Q: What does vdW-DF3-opt2 give for ZrTiSi4 (P-1) (+3% shear strain between [100] and [010])?
A: The density of states within about 0.4 eV of the Fermi level is 0.320 states/eV per atom.

Q: What does HSE06 give for Be2Zn2STe3 (Pmm2) (at 0.5 GPa)?
A: The calculated smallest direct gap is 2.366 eV and the median energy of the optical transitions is 6.181 eV.

Task: estimate the HISS result for V4ZnAlC2 (vanadium zinc aluminum carbide) (P-6m2).
Answer: calculated band gap 0.0 eV

Task: estimate the r2SCAN result for GaAlBP3 (Imm2) (on the lattice of InAlBP3).
Answer: mean distance to the nearest neighbour 2.268 Å and mean distance from the Ga site to its 4 nearest neighbours 2.380 Å

Experimentally, Ba2In2O5 (Ima2) has an optical gap of 2.94 eV (at an unstated temperature, by diffuse reflectance spectroscopy, on a polycrystal).
Q: What does HSE06 give for orthorhombic Ba2In2O5?
A: The calculated band gap is 2.2 eV.

Q: What does MS-B86bl give for Ta3NbW2Cu2 (Pmm2) (remark: doubtful: it includes the strain energy of another functional's geometry)?
A: The formation energy is 0.0 eV per atom.

Q: What does LDA+U give for Ba3Ti2O7 (barium titanium oxide) (Imm2) (-2% biaxial strain in the (010) plane)?
A: The mean electron effective mass is 0.66 electron masses.

Task: estimate the LAK result for Ag2MnWO6 (silver manganese tungsten oxide) (R3).
Answer: hole mass (harmonic mean over directions) 1.911 m_e and largest spin moment on one atom 2.913 μB

Q: What does r2SCAN give for intermetallic Li8Cu (I4/mmm)?
A: The calculated band gap is 0.0 eV.

Task: estimate the r2SCAN result for intermetallic Au2GaPb2 (Cmc21).
Answer: formation energy -0.1 eV per atom

Q: What does PBEsol give for Ti4RuAu (P4/mmm) (+3.6% uniaxial strain along [001])?
A: The reflectance at 589 nm is 60.24 %, the refractive index at 589 nm is 3.707, the extinction coefficient at 589 nm is 3.891, the refractive index at 193 nm is 1.136 and the extinction coefficient at 193 nm is 2.391.

Q: What does r²SCAN+rVV10 give for intermetallic HfMn2Ni9 (P4/mmm) (+1.5% uniaxial strain along [100], other dimensions held)?
A: The net magnetic moment is 0.9 μB per atom.

Task: estimate the r2SCAN result for hexagonal WC (+2.4% uniaxial strain along [1-100], other dimensions held).
Answer: mean distance to the nearest neighbour 2.210 Å, shortest distance from W to its first shell of neighbours 2.210 Å and longest distance from W to its first shell of neighbours 2.226 Å

Task: estimate the PBEsol result for intermetallic ZrCu2Sn (P63/mmc) (-2.4% biaxial strain in the (0001) plane).
Answer: density of states within about 0.2 eV of the Fermi level 0.203 states/eV per atom, energy relative to the unstrained cell 17.43 meV/atom and mean in-plane stress, positive in tension -7.045 GPa

Q: What does rev-vdW-DF2 give for GeSn2Zn3O6 (P4mm)?
A: The calculated band gap is 1.4 eV.

Experiment gives InTe (I4/mcm) at ambient pressure a density of 6.29 g/cm³ (298 K).
Task: estimate the r2SCAN result for CsCl-type InTe (at 1.5 GPa).
Answer: lattice constant a 3.820 Å, density 7.223 g/cm³, mean distance to the nearest neighbour 3.308 Å, shortest distance from Te to its first shell of neighbours 3.308 Å, longest distance from Te to its first shell of neighbours 3.308 Å and change in volume -3.236 %

Task: estimate the r²SCAN+D3(BJ) result for C6H8N2 (P21/c).
Answer: formation energy -0.1 eV per atom

Task: estimate the PBEsol result for HfCr2N (hafnium chromium nitride) (Cmmm).
Answer: volume 12 Å³ per atom

Task: estimate the rev-vdW-DF2 result for AsSb (P63/mmc).
Answer: density of states within about 0.2 eV of the Fermi level 0.462 states/eV per atom, mean Fermi velocity 9.135 10⁵ m/s and energy relative to the C2/m structure 115.5 meV/atom

Q: What does r2SCAN give for Rb3K2AgSb2 (rubidium potassium silver antimonide) (R-3m)?
A: The formation energy is -0.5 eV per atom.

Experimentally, unstrained Hf3N4 (I-43d) has a band gap of 2.05 eV (soft X-ray absorption and emission spectroscopy).
Q: What does QSGW give for cubic Hf3N4 (I-43d) (+3% biaxial strain in the (110) plane, other dimensions held)?
A: The calculated band gap is 2.1 eV.

Q: What does PBEsol+SOC give for intermetallic Co3Ni2 (P4/mmm)?
A: The density of states within about 0.2 eV of the Fermi level is 1.116 states/eV per atom, the largest spin moment on one atom is 1.674 μB and the largest orbital moment on one atom, in size is 0.074 μB.

Task: estimate the r²SCAN+rVV10 result for Hf4WSe6Te4 (P3m1).
Answer: density of states within about 0.4 eV of the Fermi level 0.273 states/eV per atom

Task: estimate the r2SCAN result for Mg3N2 (P-3m1) (+1.5% biaxial strain in the (11-20) plane).
Answer: volume 12 Å³ per atom

Q: What does PBEsol give for ordered Cd0.8Zn0.2Se0.2Te0.8 (Cm)?
A: The volume is 32 Å³ per atom.

Q: What does SevenNet-l3i5 (machine-learned potential) give for LiRuBi2O6 (lithium ruthenium bismuth oxide) (R3) (remark: not the ground state)?
A: The shear modulus (Hill average) is 30.45 GPa, the Young's modulus (Hill average) is 75.69 GPa, the elastic constant C11 is 122.3 GPa, the elastic constant C12 is 58.69 GPa, the elastic constant C13 is 15.26 GPa and the elastic constant C33 is 62.30 GPa.

Task: estimate the PBEsol result for ordered ZnGe0.5Si0.5N2 (I-42m).
Answer: hole mass (harmonic mean over directions) 1.222 m_e

Task: estimate the WC result for CdZn5S5Se (P3m1).
Answer: calculated smallest direct gap 1.228 eV

Task: estimate the HSE12 result for La3MnAlS7 (lanthanum manganese aluminum sulfide) (P63) (spins alternating (0001) planes).
Answer: calculated smallest direct gap 3.473 eV and largest spin moment on one atom 4.456 μB

Task: estimate the r2SCAN result for NiTi (P31m) (at 4 GPa).
Answer: net magnetic moment 0.2 μB per atom

Q: What does HISS give for ordered LaZnAl0.75In0.25 (Pm) (-1.5% uniaxial strain along [100])?
A: The density of states within about 0.4 eV of the Fermi level is 0.411 states/eV per atom, the energy relative to the unstrained cell is 1.622 meV/atom and the uniaxial stress, positive in tension is -1.492 GPa.

Task: estimate the PET-OMat-S (machine-learned potential) result for intermetallic CoRu6Cu5 (Immm).
Answer: formation energy 0.4 eV per atom